Simulation summary

PBE+D3(BJ) run on SiV2MoO10 (P-4) finished: cell volume per atom = 12.5 Å^3/atom
MACE-MPA-0 (machine-learned potential) run on Na2HgO2 (I4/mmm) finished: cell volume per atom = 16.4 Å^3/atom; vs experimental value: volume 15.58 Å³/atom (diffraction)
DFT (PBE) run on MnSnAs2O8 (C2/m) finished: cell volume per atom = 13.6 Å^3/atom
DFT-LDA run on SnSiGe2 (P-4m2) finished: cell volume per atom = 23.7 Å^3/atom